Simulation summary

| Compound | Space group | System | Functional | Average volume per atom [Å^3/atom] | experiment |
|---|---|---|---|---|---|
| orthorhombic PdSn2 | No. 58 | - | HSE | 22 | PdSn2 (I41/acd): volume 21.37 Å³/atom (diffraction) |
| orthorhombic Y3AgAu2Cu3In3 | No. 44 | - | PET-MAD-S 1.6 (machine-learned potential) | 20 | - |
| orthorhombic ordered InP0.75Sb0.25 | No. 25 | - | HSE | 28 | - |
| tetragonal ZrVAg | No. 129 | at a pressure of 5 GPa | AM05 | 17 | - |
| CsCl-type LuZn | - | - | LDA+SOC | 19 | volume 21.27 Å³/atom (diffraction) |
| tetragonal ordered Mg0.2Zn0.8Se | No. 119 | under biaxial strain of -1.5% in the (001) plane | LDA | 22 | - |
| tetragonal PtRhAl2 | No. 139 | - | vdW-DF2 | 15 | - |
| monoclinic GaAl3As3Sb | No. 8 | under biaxial strain of -0.5% in the (100) plane | WC | 25 | - |
| cubic Nb2Ru6B | No. 225 | - | r2SCAN+SOC | 14 | - |
| Au2Te2S | C2/m | - | r2SCAN+SOC | 28 | - |
| CaGa3Al | I4mm | - | GGA-PBEsol | 20 | - |
| tetragonal ordered Sr0.8Ba0.2S | No. 139 | - | PET-OMAD-S (machine-learned potential) | 28 | - |
| orthorhombic Hf2ZrVN4 | No. 25 | - | r2SCAN+SOC | 11 | - |
| gamma-TiCu | P4/nmm | +2.4% biaxial strain in the (100) plane | GAM | 15 | unstrained TiCu (P4/nmm): volume 14.22 Å³/atom (diffraction) |
| tetragonal La2MgZnN | No. 123 | at a pressure of 1.5 GPa | LDA | 21 | - |
| YAlF6 | Fm-3m | - | LDA | 15 | - |